Computed values

BaAu2Sn2 (P4/nmm)
functional: r2SCAN meta-GGA
lattice constant a: 4.846 Å
lattice constant c: 11.208 Å
observed: a = 4.793, c = 11.213 Å (273 K, diffraction)

polar o-HfO<sub>2</sub> co-doped on the cation sublattice with Ca (3.12%) and Nb (6.25%), fully relaxed, single Hf<sub>29</sub>Nb<sub>2</sub>CaO<sub>64</sub> SQS
functional: r2SCAN+rVV10
remark: not checked against measurements
Hill bulk modulus: 221 GPa
Hill shear modulus: 117 GPa

gas-phase dissociative ionization e⁻ + Rh(allyl)(CO)3 → Rh(allyl)(CO)2 + CO⁺ + 2 e⁻
functional: PBE0-D3(BJ)//ωB97X-D3(BJ)
remark: not checked against measurements
thermochemical threshold energy at 0 K: 14.47 eV

amorphous In-Ga-Zn oxide (In:Ga:Zn = 1:2:1), In atom (with a share of the trapped electrons; neighbours O at 2.22, 2.23 and 2.45 Å; nearest metal Ga at 2.95 Å; 2.9 Å from the defect) at interstitial H (charge -1; as a hydroxyl; nearest metals Ga at 2.3 Å, In at 2.5 Å, Ga at 2.6 Å, In at 2.8 Å and Ga at 2.9 Å)
functional: LAK on r2SCAN geometries
remark: such values missed their lab check, which had only other elements; a learned potential made the glass; it may ionize in a larger cell; metals trap two of the electrons, and in HSE06 such forms are almost never as stable as charge +1; includes a lasting rearrangement of the glass
quadrupole coupling C_Q of ¹¹⁵In: 253 MHz
field-gradient asymmetry η: 0.59

SrTiO<sub>3</sub>(001) (tetragonal phase, TiO<sub>2</sub> termination, no adsorbates), etch step *TiF + HF(g) → *TiF-F + H (on 1 O) (HF splitting its H-F bond; once the site has reacted with 1 HF), in-plane supercell area: 1.21 nm2
functional: ωB97M-V//r2SCAN+rVV10
remark: not checked against measurements
adsorption energy before reaction (negative if bound): -0.95 eV

indium gallium zinc oxide (R3m, rhombohedral), substitutional Ce on the Zn site (Ce<sub>Zn</sub>)
functional: DD-RSH-CAM
remark: less sure for a partly filled d or f shell; the host's gap may be too wide; not checked against measurements
transition level above valence band (+2/+1): 3.34 eV
transition level below conduction band (+2/+1): 1.13 eV

GaSb (F-43m), Al on Ga's site at the coherent twin boundary on (111), a rotation twin, charge 0
functional: HSE06 on r2SCAN geometries
remark: not checked against measurements
segregation energy (on the site nearest the fault plane, negative if bound): -0.002 eV
segregation energy (on the lowest site near the fault, negative if bound): -0.008 eV

6-atom Ir cluster on a free-standing MoS<sub>2</sub> monolayer with 1/16 of the top-layer S atoms removed, lowest-energy geometry found, no chemical reaction with the support
functional: rev-vdW-DF2
remark: the same calculation in r2SCAN+rVV10 missed its lab check; each separated part has a vacancy of its own
binding energy per atom against isolated adatoms (positive if bound): -0.13 eV
energy to split into adsorbed clusters of 4 and 2 atoms: -0.48 eV
energy to split into adsorbed clusters of 3 and 3 atoms: -0.24 eV

bare Ru(0001), HfCl4 adsorbed on a full inhibitor layer of thiophene (bound by thiophene → C4H4S*; 2.5 per nm²), 1.57 nm² cell
functional: optB88-vdW//r2SCAN+rVV10
remark: not checked against measurements
molecular adsorption energy (negative if bound): -0.96 eV

reaction SnHI<sub>3</sub>(g) + e⁻ → SnHI<sub>2</sub>(g) + I⁻(g)
functional: PBE0-D3(BJ)//ωB97X-D3(BJ)
remark: not checked against measurements
thermochemical threshold energy at 0 K: -0.49 eV

gaseous Hf(SiH3)Cl3, name: trichloro(silyl)hafnium
functional: ωB97M-V//ωB97X-D3(BJ)
change in the cation's energy on relaxing from the neutral's geometry: -0.71 eV
change in the anion's energy on relaxing from the neutral's geometry: -0.39 eV

the gas-phase protolysis SnCl2 + HCOOH → Sn(HCOO)Cl + HCl
functional: transition-state theory with Eckart tunneling on CCSD(T)//ωB97X-D3(BJ)
remark: the same calculation in ωB97M-V missed its lab check on rates; its basis overbinds saddles with such heavy atoms, so the barrier is probably too low
log10 of the rate constant in cm³ molecule⁻¹ s⁻¹ (100 °C, high-pressure limit): -14.7
log10 of the rate constant in cm³ molecule⁻¹ s⁻¹ (200 °C, high-pressure limit): -14.6
log10 of the rate constant in cm³ molecule⁻¹ s⁻¹ (300 °C, high-pressure limit): -14.5
log10 of the rate constant in cm³ molecule⁻¹ s⁻¹ (400 °C, high-pressure limit): -14.4

Si(100)-(2×1) slab fully F-capped at the dimers, one F per dimer atom, etch step (*Ge)2SiF2 + F(g) → (*Ge)SiF3 + *Ge• (F• breaking the Si-Ge back bond, from the Si side; once the site has reacted with 1 F2; Ge in place of three of the site's Si neighbours), in-plane supercell area: 1.18 nm2
functional: HSE06-D3(BJ)//r2SCAN+rVV10
remark: not checked against measurements; the path was followed in a higher electronic state
reaction energy (from the separated reactants to the product): -3.93 eV

α-cristobalite SiO<sub>2</sub>(101) surface with a single-silanol density of 4.9 nm⁻², reaction O-SiMe3* + Hf(NEtMe)4 → O-Hf(NEtMe)3* + SiMe3(NEtMe) (inhibitor's displacement; following O-H* + SiMe3(NMe2) → O-SiMe3* + HNMe2; the grafted Si is bonded to one O of the surface), 1.63 nm² simulation cell
functional: RPBE//r2SCAN+rVV10
remark: not checked against measurements; other bonds change too
reaction energy (from the separated reactants to the separated products): -0.96 eV
reaction energy (from the separated reactants to the adsorbed products, before desorption): 1.91 eV

zinc-blende AlAs (F-43m), O on As's site next to interstitial H, in its lowest form at each charge
functional: DD-r2SCAN
remark: not checked against measurements
transition level above valence band (+2/0): 0.19 eV
pressure coefficient of the transition level's height above the valence band (+2/0): -77 meV/GPa
pressure coefficient of the transition level's depth below the conduction band (+2/0): 59 meV/GPa

zinc oxide, substitutional Na on the Zn site (Na<sub>Zn</sub>), q = -1
functional: r2SCAN meta-GGA
distance from Na to O (the 3 nearest O): 2.17 Å
stretching force constant between Na and O (the 3 nearest O): 3.8 eV/Å²
distance from Na to O (the 4th nearest O): 2.20 Å
stretching force constant between Na and O (the 4th nearest O): 3.1 eV/Å²